DFT results

We ran HSE06@PBE on AlAsS2Se2 (P-4) (+2% uniaxial strain along [110], other dimensions held) and found that its calculated VBM–CBM gap is 2.01 eV. When Mg3H4O5 (P-3m1) (+2.4% uniaxial strain along [1-100]) is calculated with PBEsol+D3, the me* is 0.41 m_0. We ran rigid-ion Morse (force field) on ordered Zr0.5Ti0.5O2 (P-4m2) and found that its volume per atom is 11.3 Å³/atom. When NiCoSi2 (P4/mmm) (on the lattice of RuCoSi2) is calculated with DFT (PBEsol), the average DOS within approximately ±0.2 eV of the Fermi level is 0.653 states/eV per atom and the average vF is 3.824 10⁵ m/s. When InTe (P-6m2) is calculated with GW (G₀W₀@PBEsol), the calculated VBM–CBM gap is 0.65 eV. In the lab, InTe (tetragonal TlSe-type, I4/mcm) shows a band gap of 0.4 eV (77 K, scanning tunnelling spectroscopy). We ran GW (G₀W₀@PBEsol) on antifluorite Be2C (-1.5% uniaxial strain along [111]) and found that its calculated VBM–CBM gap is 1.92 eV. We ran PBE+D3(BJ) on NiNb2S5 (Cmcm) (-2.25% biaxial strain in the (010) plane, other dimensions held) and found that its calculated VBM–CBM gap is 0.00 eV. We ran DFT (r2SCAN) on cubic CoSe2 (Pa-3) (+2% uniaxial strain along [111]) and found that its average DOS within approximately ±0.4 eV of the Fermi level is 0.717 states/eV per atom.